{"formula": "monoclinic GeSiO4", "sg": "P2_1, #4", "case": "+1.5% biaxial strain in the (001) plane, other dimensions held", "xc": "PET-MAD-S 1.6 (machine-learned potential)", "strain-induced change in total energy [meV atom⁻¹]": 1.064, "average in-plane stress (σxx + σyy)/2 (tensile > 0) [GPa]": 0.766}
{"formula": "tetragonal Al2AsSb", "sg": "P-4m2, #115", "xc": "HSE06@PBE", "theoretical electronic band gap [eV]": 1.31}
{"formula": "monoclinic titanium niobium chromium nitride Ti3Nb2Cr3N8", "sg": "Pm, #6", "case": "+1.2% biaxial strain in the (010) plane", "xc": "PBEsol", "lattice parameter along the a axis [Å]": 5.279, "lattice constant b [Å]": 2.964, "cell parameter along the c axis [Å]": 9.801, "mass density [g/cm³]": 6.580, "mean distance to the closest neighbouring atom [Å]": 2.074, "shortest Ti–neighbor distance in the first coordination shell [Å]": 2.068}
{"formula": "alpha-quartz SiO2", "sg": "P3_221, #154", "case": "+0.8% biaxial strain in the (0001) plane", "xc": "PET-OMat-S+D3(BJ) (machine-learned potential)", "strain-induced change in total energy [meV atom⁻¹]": 0.454, "average in-plane stress (σxx + σyy)/2 (tensile > 0) [GPa]": 0.720}
{"formula": "monoclinic Fe2CoNi intermetallic", "sg": "P2/m, #10", "case": "-0.8% biaxial strain in the (100) plane", "xc": "PBE", "longest Co bond length in the first coordination shell [Å]": 2.464, "strain perpendicular to the (100) plane [%]": 0.460}
{"formula": "tetragonal BaTaPO2", "sg": "P4/mmm, #123", "xc": "TPSS", "average DOS within approximately ±0.2 eV of the Fermi level [states/eV per atom]": 0.181}
{"formula": "B4 MgSe", "case": "+1.8% shear strain between [0001] and [11-20]", "xc": "PBEsol", "total (electronic + ionic) dielectric constant": 7.3}
{"formula": "trigonal Ag3IBr2", "sg": "P-3m1, #164", "xc": "PBE", "hole effective mass mh* harmonically averaged over directions [m0]": 0.518, "VRH shear modulus G [GPa]": 9.00, "Young's modulus E in the Hill approximation [GPa]": 24.98, "elastic stiffness coefficient c11 [GPa]": 49.62, "elastic stiffness coefficient c12 [GPa]": 31.56}
{"formula": "zinc-blende GeC", "xc": "GFN1-xTB (tight binding)", "elastic stiffness coefficient c44 [GPa]": 132.7, "Poisson's ratio (Hill)": 0.222, "estimated Vickers hardness (empirical correlation) [GPa]": 16.38, "longitudinal wave velocity of the polycrystalline aggregate [km/s]": 7.323, "vt (polycrystal) [km/s]": 4.379, "elastic Debye temperature θD [K]": 622.9}
{"formula": "cinnabar (HgS)", "xc": "LDA", "me* [m0]": 0.79, "experimental value": "HgS (sphalerite, F-43m): electron mass = 0.045 m_e"}
{"formula": "tetragonal Cu3Ag3Sn2 intermetallic", "sg": "P4mm, #99", "case": "at 10 GPa", "xc": "r2SCAN+D3(BJ)", "cell volume per atom [Å³ per atom]": 15.1}
{"formula": "orthorhombic platinum tin silicide Pt2SnSi", "sg": "Pmn2_1, #31", "case": "-1% biaxial strain in the (001) plane", "xc": "r²SCAN", "remark": "doubtful", "strain-induced change in total energy [meV atom⁻¹]": 2.579}
{"formula": "rhombohedral Ga4TeSe2S", "sg": "R3m, #160", "xc": "PBE+D3(BJ)", "cell volume per atom [Å³ per atom]": 24.9}
{"formula": "rhombohedral SrMgOS", "sg": "R3m, #160", "xc": "HSE06@PBE", "theoretical electronic band gap [eV]": 3.33}
{"formula": "trigonal lanthanum oxide La2O3", "sg": "P-3m1, #164", "xc": "r2SCAN+D4", "remark": "without LO-TO splitting", "highest-frequency Γ mode without LO–TO splitting [cm-1]": 445, "experimental value": "highest zone-centre phonon = 408 cm⁻¹ (single crystal, Raman spectroscopy)"}
{"formula": "rhombohedral strontium mercury bromide SrHgBr3", "sg": "R3c, #161", "xc": "PET-MAD-S 1.6 (machine-learned potential)", "lowest optical phonon frequency at Γ (imaginary shown as negative) [cm-1]": -88.37}
{"formula": "rhombohedral ruthenium nickel silicide Ru3NiSi4", "sg": "R3, #146", "case": "on the lattice of Co3NiSi4", "xc": "LAK", "average DOS within approximately ±0.2 eV of the Fermi level [states/eV per atom]": 0.535}
{"formula": "thenardite (Na2SO4)", "sg": "Fddd", "case": "+3% biaxial strain in the (001) plane", "xc": "PBEsol", "theoretical minimum direct band gap [eV]": 4.911}
{"formula": "W2S3Te", "sg": "Pmn21", "xc": "HSE06@PBE", "theoretical minimum direct band gap [eV]": 1.587}
{"formula": "orthorhombic AgCuSnBi intermetallic", "sg": "Pmm2, #25", "xc": "PET-OMat-S (machine-learned potential)", "VRH shear modulus G [GPa]": 12.60, "Young's modulus E in the Hill approximation [GPa]": 35.34, "Poisson's ratio (Hill)": 0.402, "longitudinal wave velocity of the polycrystalline aggregate [km/s]": 2.930, "vt (polycrystal) [km/s]": 1.184, "elastic Debye temperature θD [K]": 140.3}
{"formula": "Cd3S2Te", "sg": "P3m1", "case": "-2% biaxial strain in the (0001) plane", "xc": "CHGNet 0.3.0 (machine-learned potential)", "remark": "without LO-TO splitting", "highest-frequency Γ mode without LO–TO splitting [cm-1]": 214}
{"formula": "monoclinic Na3Pb2 intermetallic", "sg": "C2/m, #12", "case": "+3% shear strain between [001] and [010]", "xc": "PBE", "remark": "doubtful", "average DOS within approximately ±0.2 eV of the Fermi level [states/eV per atom]": 0.294}
{"formula": "tetragonal CdGe2ZnO4", "sg": "P4mm, #99", "case": "at 3 GPa", "xc": "rev-vdW-DF2", "cell volume per atom [Å³ per atom]": 13.4}
{"formula": "orthorhombic Li12Mn4SO11", "sg": "Amm2, #38", "xc": "MACE-MPA-0 (machine-learned potential)", "remark": "not the ground state", "lowest optical phonon frequency at Γ (imaginary shown as negative) [cm-1]": 13.77}
{"formula": "monoclinic NiAl intermetallic", "sg": "C2/m, #12", "case": "+2% biaxial strain in the (010) plane", "xc": "LDA (VWN)", "remark": "doubtful: the average over energy may be far from the value at the Fermi level itself, and can even change the other way", "average DOS within approximately ±0.2 eV of the Fermi level [states/eV per atom]": 0.521}
{"formula": "Cu2SeP", "sg": "R-3m", "xc": "MACE-MPA-0 (machine-learned potential)", "formation enthalpy [eV per atom]": 0.09}
{"formula": "PdGe", "sg": "P63/mmc", "xc": "PBEsol", "remark": "doubtful", "average electron speed at the Fermi level [10⁵ m/s]": 6.578}
{"formula": "hexagonal tungsten molybdenum telluride WMoTe4", "sg": "P-6m2, #187", "xc": "PBE", "me* [m0]": 0.49}
{"formula": "hexagonal KAu5 intermetallic", "sg": "P6/mmm, #191", "xc": "MACE-MPA-0 (machine-learned potential)", "lowest optical phonon frequency at Γ (imaginary shown as negative) [cm-1]": 55.76}
{"formula": "monoclinic nickel tin antimonide Ni3Sn2Sb2", "sg": "Cm, #8", "case": "-2% biaxial strain in the (001) plane", "xc": "SevenNet-0 (machine-learned potential)", "strain-induced change in total energy [meV atom⁻¹]": 3.799, "average in-plane stress (σxx + σyy)/2 (tensile > 0) [GPa]": -1.694}
{"formula": "Si", "sg": "Pm-3m", "xc": "LDA", "average DOS within approximately ±0.2 eV of the Fermi level [states/eV per atom]": 0.421, "average electron speed at the Fermi level [10⁵ m/s]": 13.12}
{"formula": "Rb2CdF2Cl2", "sg": "P4/mmm", "case": "on the lattice of K2CdF2Cl2", "xc": "r²SCAN", "theoretical electronic band gap [eV]": 4.09}